First-principles data

Q: What does HSE06 hybrid DFT give for RaAg₂GeSe₄ [I4̄2m, tetragonal]?
A: The calculated band-gap energy is 0.96 eV.

Task: estimate the HSE06 hybrid DFT result for Li₂Si₂O₅ [Pbcm, orthorhombic].
Answer: calculated band-gap energy 7.10 eV

Task: estimate the DFT (PBEsol) result for LaNi₂Ir₃(101̄0) [P6/mmm, hexagonal] (no spin).
Answer: surface energy 2.36 J/m^2

Task: estimate the r²SCAN+rVV10 result for Bi [C2/m, monoclinic].
Answer: magnetic moment per atom 0.00 μ_B/atom

Q: What does r2SCAN meta-GGA give for SrTi₃Sb₄ [Fmmm, orthorhombic]?
A: The calculated band-gap energy is 0.00 eV.

Task: estimate the r²SCAN, from the Fermi surface result for CaAg₅Al₇ [Imm2, orthorhombic].
Answer: mean intraband plasma frequency 4.79 eV

Q: What does the study of adsorption in HSE06 (starting from r²SCAN's structures) give for ScCrO₄Cl(001) [C2/m, monoclinic]?
A: The E_ads of CO (HSE06) is -0.23 eV.

Task: estimate the r²SCAN+rVV10 result for ordered AlSb₀.₇₅As₀.₂₅ [I4̄2m, tetragonal].
Answer: bulk elastic modulus 62 GPa

Q: What does DFT (PBEsol) give for Li₃Ir₈Ge₅ [Pm3̄m, cubic]?
A: The E_form is -0.33 eV/atom.

Task: estimate the r²SCAN+rVV10 result for Sr2CuZn [P63/mmc].
Answer: crystal density 3.92 g cm⁻³, energy relative to competing phases -9 meV per atom, cohesive energy per atom 2.55 eV/atom and N(EF) 0.65 per eV per atom

Q: What does HSE06 hybrid DFT give for Zr₂SiO₆ [I4₁/a, tetragonal]?
A: The calculated band-gap energy is 5.62 eV.

Task: estimate the vdW-DF-cx result for Mo₂ReSi [P4₂/mmc, tetragonal].
Answer: magnetic moment per atom 0.00 μ_B/atom

Task: estimate the r2SCAN meta-GGA result for ScFe4Si2 [Pnnm].
Answer: largest site-resolved magnetic moment 2.43 μ_B, magnetization 0.00 T, magnitude of the spin polarization at the Fermi level 0.00 % and energetic preference for ferromagnetism over the lowest-lying alternative ordering -6.5 meV per magnetic atom

Q: What does r2SCAN meta-GGA give for TaIr₂ [Pnma, orthorhombic]?
A: The ρ0λ is 16.3 10⁻¹⁶ Ω m², the resistivity–mean free path product along the most favorable axis is 10.8 10⁻¹⁶ Ω m², the resistivity–mean free path product along the least favorable axis is 39.7 10⁻¹⁶ Ω m² and the charge-current spin polarization Pj (majority spin positive) is 0.00 %.

Q: What does an optimally tuned hybrid with spin-orbit coupling give for ScSbO₄ [P2₁/c, monoclinic]?
A: The calculated band-gap energy is 4.95 eV.

Task: estimate the r2SCAN meta-GGA result for Ni₄Al₃Si [P3̄m1, trigonal].
Answer: crystal density 5.80 g cm⁻³, energy relative to competing phases 67 meV per atom and N(EF) 0.33 per eV per atom

Q: What does HSE06 hybrid DFT give for MgMnO₃ [C2/m, monoclinic]?
A: The largest site-resolved magnetic moment is 2.58 μ_B, the magnetization is 0.00 T and the energetic preference for ferromagnetism over the lowest-lying alternative ordering is -1 meV per magnetic atom.
As measured, MgMnO3 (R-3) has an ordered moment of 2.527 μB (for Mn, 3 K, powder neutron diffraction).

Q: What does r2SCAN meta-GGA give for Cs₂Cu₃Se₄ [Ibam, orthorhombic]?
A: The E_form is -0.63 eV/atom.

Task: estimate the r2SCAN meta-GGA result for Mg₂Ni₆C [Fm3̄m, cubic].
Answer: E_form -0.18 eV/atom

Q: What does DFT (PBEsol) give for Y₃Ni₂RhSb₃ [Imm2, orthorhombic]?
A: The elastic shear modulus is 52 GPa and the Young modulus is 133 GPa.

Q: What does r²SCAN+rVV10 give for MgCd2BeS4 [Pc]?
A: The elastic shear modulus is 25 GPa and the Young modulus is 66 GPa.

Task: estimate the r2SCAN meta-GGA result for Ni₂Pt₇Zn₇Ga₂ [Cmmm, orthorhombic].
Answer: average volume per atom 13.7 Å3/atom

Task: estimate the HSE06 hybrid DFT result for Ca2Hf3O8 [P-1].
Answer: average volume per atom 13.6 Å3/atom

Task: estimate the HSE06 hybrid DFT result for PbO [Ibam, orthorhombic].
Answer: calculated band-gap energy 2.85 eV
Experiment gives PbO (tetragonal alpha-PbO, P4/nmm) a band gap of 1.9 eV (optical measurement).